compound & symmetry & system & method & remark & result & expt. \\
\hline
chalcopyrite magnesium silicon phosphide & - & uniaxial strain ε = +2% along [100] & MS-PBEl & - & strain energy E_s 2.133 meV per atom; σ_uniaxial (tensile > 0) 1.661 GPa & - \\
WMoS4 & No. 160 & - & rVV10 & - & formation energy -0.93 eV atom⁻¹ & - \\
TaPO5 & No. 129 & at 5 GPa & r²SCAN & without LO-TO splitting & maximum zone-center phonon frequency (no LO-TO splitting) 1213 cm⁻¹ & - \\
CaBi2ZrO6 & R3 & - & MACE-MPA-0 (machine-learned potential) & - & lowest optical phonon frequency at Γ (imaginary shown as negative) 72.94 cm⁻¹ & - \\
Ba3Lu2Se6 & I4/mmm & - & LDA & - & formation energy -1.91 eV atom⁻¹ & - \\
Y2Se3 & C2/m & +1.5% biaxial strain in the (001) plane & r²SCAN & without LO-TO splitting & maximum zone-center phonon frequency (no LO-TO splitting) 220 cm⁻¹ & - \\
AgInTe2 & P3m1 & - & r²SCAN & - & mean atomic volume 34.4 Å³ per atom & AgInTe2 (I-42d): volume 33.02 Å³/atom (diffraction) \\
BaMnCoP2 & No. 119 & - & PBEsol & - & volumetric mass density 5.995 g/cm3; average nearest-neighbor distance 2.412 Å; a 3.779 Å; lattice parameter c 12.15 Å; average distance from the Ba site to its 22 nearest neighbors 3.563 Å & - \\
InS3 & No. 1 & - & HSE06+D3(BJ) & - & formation energy -0.44 eV atom⁻¹ & - \\
RhP & Cmcm & - & mBEEF & - & mean atomic volume 15.1 Å³ per atom & - \\
TiSi2C3 & No. 44 & - & r²SCAN & - & CBM effective mass 0.38 mₑ & - \\
CuAgHgSnS4 & No. 82 & - & PET-OMat-S (machine-learned potential) & - & G_Hill 18.39 GPa; polycrystalline Young's modulus (Hill) 49.73 GPa; ω_max(Γ) of the simulation cell 311.1 cm⁻¹; E_mix (ref. Cu2HgSnS4 and Ag2HgSnS4, both I-42m) -1.388 meV per atom; Hill-averaged Poisson ratio 0.352; longitudinal sound velocity v_l (polycrystalline) 3.839 km s⁻¹ & - \\
MgHg2Zn2S5 & No. 44 & - & r²SCAN & without LO-TO splitting & maximum zone-center phonon frequency (no LO-TO splitting) 382 cm⁻¹ & - \\
GeSn2Se6 & No. 12 & - & r²SCAN+rVV10 & - & mean atomic volume 25.3 Å³ per atom & - \\
Na2HgSiSe4 & No. 121 & - & r²SCAN+SOC & - & mean atomic volume 24.2 Å³ per atom & - \\
Sr2Co3Ge & No. 166 & - & PBEsol & - & net magnetization 0.37 μ_B/atom & - \\
Zr5SiN8 & No. 166 & - & PBEsol & - & CBM effective mass 0.33 mₑ & - \\
CoAsTe & No. 31 & - & PET-OMAD-S (machine-learned potential) & without LO-TO splitting & maximum zone-center phonon frequency (no LO-TO splitting) 283 cm⁻¹ & - \\
Fe3Si & Fm-3m & -2.4% uniaxial strain along [001], other dimensions held & r²SCAN & without LO-TO splitting & maximum zone-center phonon frequency (no LO-TO splitting) 362 cm⁻¹ & - \\
anti-ThCr2Si2-type Er2BiO2 & I4/mmm & - & HSE06 & - & net magnetization 1.19 μ_B/atom & - \\
cubic perovskite strontium germanate & - & - & HSE06 & - & volumetric mass density 6.319 g/cm3; average nearest-neighbor distance 2.056 Å; a 3.797 Å; average distance from the Ge site to its 3 nearest neighbors 1.898 Å & SrGeO3 (triclinic, P-1): density 4.47 g/cm³ (direct density measurement) \\
GeSi3C3Sn & No. 8 & (010) biaxial strain, ε = -0.5% & HSE12s & - & computed lowest direct bandgap 0.630 eV & - \\
BeInAlSeS3 & No. 1 & - & r²SCAN & - & ω_max(Γ) of the simulation cell 523.4 cm⁻¹; E_mix (ref. BeInAlSe4 and BeInAlS4, both I-4) 3.813 meV per atom & - \\
Nb3Mo2Rh & No. 123 & - & r²SCAN & - & intrinsic resistivity at 300 K 22.9 μΩ-cm & - \\